Calculated properties

r²SCAN predicts that cubic Ti₃Zn₂N (P4₁32, no. 213) has a density of 6.02 g/cm³, an energy above competing phases of 48 meV/atom, a cohesive energy of 4.47 eV/atom and a states at Fermi level of 0.74 per eV per atom. r²SCAN gives orthorhombic Pd₉Si₂ (Pnma, no. 62) a shear modulus of 39 GPa and a Young's modulus of 110 GPa. r2SCAN+rVV10 predicts that an orthorhombic ZrTaP(0 0 1) slab (Pnma, no. 62) has a work function of 4.01 eV. r2SCAN+DMFT at 600 K, paramagnetic predicts that orthorhombic perovskite SrTcO₃ (Pnma, no. 62) has an instantaneous local moment by DMFT of 2.761 μB and a lasting local moment by DMFT of 2.51 μB. HSE06 gives monoclinic LaBi₅O₉ (Cm, no. 8) a computed band gap of 2.66 eV. When Ca3PN (Pm-3m) is measured, the volume is 21.16 Å³/atom (diffraction). AFQMC on the volume (with the RPA's size correction) gives cubic Ca₃PN (Pm3̄m, no. 221) a bulk modulus by AFQMC of 63.7 GPa, a volume by AFQMC of 20.95 Å³ per atom and a correction by AFQMC to the volume of 1.8 %. r²SCAN gives orthorhombic YCoNi (Imma, no. 74) a density of 7.46 g/cm³, an energy above competing phases of 60 meV/atom, a cohesive energy of 4.71 eV/atom and a states at Fermi level of 0.71 per eV per atom. r²SCAN predicts that a rhombohedral Pb₄Hf₃TeO₁₃(202̄5) slab (R3m, no. 160) has a surface energy of 1.03 J/m2. r²SCAN gives cubic Mn₃CoGe (P2₁3, no. 198) a volume of 13.4 Å³/atom. Measurements on V3CAs (Cmcm) find a volume of 12.21 Å³/atom (diffraction). r²SCAN predicts that orthorhombic V₃CAs (Cmcm, no. 63) has a volume of 12.0 Å³/atom. r2SCAN+U gives Ba2V3O9 (P21) a net moment of 0.00 μB/atom. r²SCAN predicts that tetragonal Ta₂ZnGa₂Al₃ (P4̄m2, no. 115) has an energy of formation of -0.29 eV/atom. r2SCAN+rVV10 gives rhombohedral Pt₃PbSnSe₂ (R3̄m, no. 166) (spin-paired calculation) a density of 12.13 g/cm³, a cohesive energy of 4.64 eV/atom and a states at Fermi level of 0.401 per eV per atom. AFQMC on the volume (with the RPA's size correction) gives double perovskite Ba₂CaTeO₆ a bulk modulus by AFQMC of 118.4 GPa, a volume by AFQMC of 14.72 Å³ per atom and a correction by AFQMC to the volume of -1.0 %. r²SCAN predicts that rhombohedral ZnSn(BO₃)₂ (R3̄, no. 148) has a density of 5.20 g/cm³, an energy above competing phases of 12 meV/atom and a cohesive energy of 5.61 eV/atom. AFQMC on cohesion (against r2SCAN+rVV10) predicts that orthorhombic Li₅AsSe₄Cl₂ (Amm2, no. 38) has a correction by AFQMC to the cohesive energy of 0.01 eV per atom. r²SCAN gives cubic Li3Bi (Fm-3m) a net moment of 0.00 μB/atom. r2SCAN+rVV10 gives the (122) surface of CdInSbTe (Pmn21) a surface energy of 0.46 J/m2. r2SCAN+DMFT at 600 K, paramagnetic gives ZrTaN (P4/nmm) a mass enhancement by DMFT of 1.04, an electronic heat capacity coefficient γ by DMFT, per formula unit of 3.6 mJ/(mol K²), an instantaneous local moment by DMFT of 1.645 μB and a paramagnet's gap by DMFT of 0.0 eV. r²SCAN predicts that monoclinic Na₃TlF₆ (P2₁/c, no. 14) has a shear modulus of 19 GPa and a Young's modulus of 50 GPa. DD-RSH-CAM with spin-orbit coupling predicts that tetragonal AgZn₂GaS₄ (I4̄2m, no. 121) has a computed band gap of 3.34 eV. HSE06 predicts that orthorhombic PtGeSe (Pca2₁, no. 29) has a computed least direct gap of 1.48 eV and a computed band gap with spin-orbit coupling of 0.87 eV. r²SCAN gives LiGe2N3 (Cmc21) a shear modulus of 95 GPa and a Young's modulus of 230 GPa. r²SCAN predicts that an α-diplatinum silicide(1 1 2) slab has a surface energy of 1.52 J/m2. r²SCAN gives orthorhombic MgAl₂SiN₄ (Pmn2₁, no. 31) a density of 3.21 g/cm³, an energy above competing phases of 4 meV/atom and a cohesive energy of 5.59 eV/atom. the RPA on the spins' coupling (on r2SCAN+U's orbitals) predicts that LiNiSnO4 (Imma) has a lead of parallel spins by the RPA of -11 meV per magnetic atom. G0W0 from HSE06 predicts that cubic TiV₂O₄ (Fd3̄m, no. 227) has a least direct gap within one spin by G0W0 from HSE06 of 2.20 eV, a splitting of the conduction edge between the spins by G0W0 from HSE06 of 0.00 eV, a band gap by G0W0 from HSE06 of 2.12 eV and a splitting of the valence edge between the spins by G0W0 from HSE06 of 0.00 eV. r2SCAN+rVV10 gives trigonal LiGeSbTe₃ (P3m1, no. 156) a volume of 27.6 Å³/atom. r²SCAN gives rhombohedral NaScSe₂ (R3̄m, no. 166) a density of 4.08 g/cm³, an energy above competing phases of -137 meV/atom and a cohesive energy of 4.38 eV/atom. derived from diffusion Monte Carlo on cohesion (with LDA's fixed nodes) and from the RPA on formation and cohesion (on r2SCAN's orbitals) predicts that orthorhombic Ba₃P₄ (Fdd2, no. 43) has a shortfall of the RPA's cohesive energy of 0.02 eV per atom. r2SCAN+DMFT at 600 K gives tetragonal BaV₄O₉ (P4/n, no. 85) (double counting: following, bands: r2scan, kelvin: 600) a magnetic ions' share of the states at the poorer edge of the gap by DMFT, taken as 0 if there is no gap or a wide band sets it of 84 %. Measurements on PtZn (P4/mmm) find a volume of 14.40 Å³/atom (diffraction). r2SCAN+rVV10 gives L10 PtZn (P4/mmm) a volume of 14.0 Å³/atom.